Sn$_6$GeSi$_5$ (P3m1); PBE0 (remark: doubtful); theoretical widest gap near the Fermi level 0.785 eV; theoretical gap between filled and empty levels 0.785 eV
InGaAl2N4 (I-4), Zn substituting for Al (site 1 of 2), 1 in 8; r2SCAN; theoretical widest gap near the Fermi level 1.754 eV; theoretical gap between filled and empty levels 0.000 eV
SrGeOSe$_2$ (P2$_1$2$_1$2$_1$), point defect Ca$_{Sr}$, site fraction 1/8; HSE06; theoretical widest gap near the Fermi level 3.483 eV; theoretical gap between filled and empty levels 3.483 eV [experiment: undoped SrGeOSe2 (P212121): band gap 3.16 eV (UV-vis diffuse reflectance)]
Rb2NaCrCl6 (Fm-3m), Ti substituting for Cr, 1 in 4; HSE06; theoretical widest gap near the Fermi level 1.847 eV; net spin moment of the cell 10 μB; largest spin moment on one atom 2.932 μB
Ca$_2$Ga$_2$O$_5$ (Ima2); HSE06; theoretical widest gap near the Fermi level 4.022 eV; theoretical gap between filled and empty levels 4.022 eV
MgCd$_3$S$_3$Te (Cm); HISS; theoretical widest gap near the Fermi level 1.845 eV; theoretical gap between filled and empty levels 1.845 eV
alpha-MoO$_3$ (Pnma), point defect Se$_{O}$ (site 3 of 3), with 2.08% selenium; r2SCAN; theoretical widest gap near the Fermi level 1.418 eV; theoretical gap between filled and empty levels 1.418 eV [experiment: undoped MoO3 (orthorhombic alpha-MoO3, Pnma): band gap 3.2 eV]
In6P5As (Pm), Se substituting for As, 1 in 4; r²SCAN+SOC; theoretical widest gap near the Fermi level 0.766 eV; theoretical gap between filled and empty levels 0.000 eV
Sn4Ge4SeTe7 (P1), neutral Sn vacancy (site 1 of 4), 32-atom cell; HSE06; theoretical widest gap near the Fermi level 0.727 eV; theoretical gap between filled and empty levels 0.000 eV
Ca$_2$HgBr$_6$ (C2/m), point defect V$_{Br}^{0}$ (next to 1 Ca and 2 Hg), simulation box of 27 atoms; vdW-DF3-opt2 (remark: doubtful); theoretical widest gap near the Fermi level 1.297 eV
In$_5$AlP$_3$As$_3$ (P1); B3PW91; theoretical widest gap near the Fermi level 1.524 eV; theoretical gap between filled and empty levels 1.524 eV
InPS$_3$Se (P1); RS-DDH; theoretical widest gap near the Fermi level 3.513 eV; theoretical gap between filled and empty levels 3.513 eV
Mg$_2$GeO$_4$ (Fd-3m), point defect Br$_{O}$, site fraction 1/32; HSE06; theoretical widest gap near the Fermi level 2.661 eV; theoretical gap between filled and empty levels 1.353 eV; net spin moment of the cell 1 μB; largest spin moment on one atom 0.144 μB [experiment: Mg2GeO4 (spinel, Fd-3m): optical gap 5.1 eV (film, spectroscopic ellipsometry)]
Zn$_4$S$_3$Te (P-4m2); DD-RSH-CAM; theoretical widest gap near the Fermi level 2.462 eV; theoretical gap between filled and empty levels 2.462 eV
LuAlB$_2$O$_6$ (R-3), point defect Sn$_{Al}$, site fraction 1/4; PBEsol; theoretical widest gap near the Fermi level 3.098 eV; theoretical gap between filled and empty levels 0.046 eV
stannite Cu$_2$HgSnSe$_4$ (I-42m), point defect Ru$_{Sn}$, site fraction 1/5; MN15 (remark: doubtful); theoretical widest gap near the Fermi level 1.511 eV; theoretical gap between filled and empty levels 1.511 eV [experiment: undoped Cu2HgSnSe4 (tetragonal, I-42m): band gap 0.17 eV]
AgCuCdSiTe$_4$ (I-4), point defect Pb$_{Cu}$, with 12.5% lead; r²SCAN+rVV10; theoretical widest gap near the Fermi level 0.565 eV; theoretical gap between filled and empty levels 0.000 eV
MgSe (P4$_2$/mnm); r2SCAN; theoretical widest gap near the Fermi level 3.290 eV; theoretical gap between filled and empty levels 3.290 eV [experiment: MgSe (zincblende, F-43m): band gap 4.0 eV]
Hf$_2$Sn$_2$S$_7$Se (P3m1); Hartree-Fock; theoretical widest gap near the Fermi level 7.373 eV; theoretical gap between filled and empty levels 7.373 eV
delafossite CuInO2 (R-3m), S substituting for O, 1 in 14; B3PW91; theoretical widest gap near the Fermi level 2.102 eV; theoretical gap between filled and empty levels 2.102 eV
2H-SiC (P63mc), Sn substituting for Si, 1 in 24; PBEsol+D3; theoretical widest gap near the Fermi level 2.138 eV; theoretical gap between filled and empty levels 2.138 eV [experiment: undoped SiC (2H, P63mc): band gap 3.33 eV]
HfGeO4 (I41/amd), neutral H interstitial, 36-atom cell; GW (G0W0 from r²SCAN); theoretical widest gap near the Fermi level 3.068 eV; theoretical gap between filled and empty levels 2.321 eV
Hg$_2$Zn$_5$Se$_7$ (Imm2), point defect Cu$_{Hg}$, site fraction 1/4; HSE06 (remark: doubtful); theoretical widest gap near the Fermi level 1.181 eV; net spin moment of the cell 0.002 μB; largest spin moment on one atom 0.000 μB
InBiO$_4$ (P2/c), point defect Ga$_{In}$, site fraction 1/4; rev-vdW-DF2; theoretical widest gap near the Fermi level 1.554 eV; theoretical gap between filled and empty levels 0.000 eV